[r2SCAN+rVV10] NbCsTe3 (space group P6_3/mmc): volume per atom = 35.5 Å^3/atom
[r²SCAN] RbReF5 (space group P4/mmm): volume per atom = 18.9 Å^3/atom
[r²SCAN] TcO5S (space group C2/c): volume per atom = 12.6 Å^3/atom
[r²SCAN] InOsO4 (space group P21212): volume per atom = 11.7 Å^3/atom
[r²SCAN] Au4LiCs3 (space group Pmmn): volume per atom = 37.2 Å^3/atom
[r²SCAN] NbTiN3 (space group R-3): volume per atom = 11.1 Å^3/atom
[r2SCAN+U] MnLaO3 (space group R-3c): volume per atom = 12.1 Å^3/atom; vs expt.: volume 11.60 Å³/atom (diffraction)
[r²SCAN] BiCsF6 (space group F-43m): volume per atom = 25.2 Å^3/atom; vs expt.: BiCsF6 (R-3): volume 18.78 Å³/atom (diffraction)
[r²SCAN] K2COS2·2H2O (space group P1): volume per atom = 15.9 Å^3/atom
[HSEsol] Pb2BaF6 (space group P-6): volume per atom = 15.8 Å^3/atom
[r2SCAN+rVV10] SrOHF (space group Pnma): volume per atom = 11.6 Å^3/atom
[r2SCAN+rVV10] CsSb4O6Cl (space group P6/mmm): volume per atom = 22.6 Å^3/atom
[r²SCAN] Sc2Li4P3Cl (space group P-3m1): volume per atom = 17.9 Å^3/atom
[r2SCAN+D4] IrTeI (space group C2/m): volume per atom = 28.3 Å^3/atom
[r2SCAN+rVV10] Li2CaGeO4 (space group I-42m): volume per atom = 10.7 Å^3/atom; vs expt.: volume 10.89 Å³/atom (diffraction)
[r²SCAN] BeCuLi (space group P4/nmm): volume per atom = 12.2 Å^3/atom
[r2SCAN+U] NiPmO3 (space group Imma): volume per atom = 10.9 Å^3/atom
[GGA-PBE] Al5Mg3Ce (space group Imma): volume per atom = 20.4 Å^3/atom
[r2SCAN+U] CoO2 (space group Pna2_1): volume per atom = 18.6 Å^3/atom; vs expt.: CoO2 (Cm): volume 10.12 Å³/atom (diffraction)
[r²SCAN] AlCo4Fe2As (space group P4/mmm): volume per atom = 11.6 Å^3/atom
[r²SCAN] Li3Na2Si2H13 (space group P-1): volume per atom = 9.4 Å^3/atom
[r2SCAN+rVV10] MoO5P (space group P4/n): volume per atom = 11.4 Å^3/atom; vs expt.: MoO5P (Cc): volume 12.23 Å³/atom (300 K, diffraction)
[r²SCAN] ThCr2Si2-type Ni2LaAs2: volume per atom = 17.3 Å^3/atom
[r²SCAN] Ni2BaSb2 (space group C2/m): volume per atom = 23.2 Å^3/atom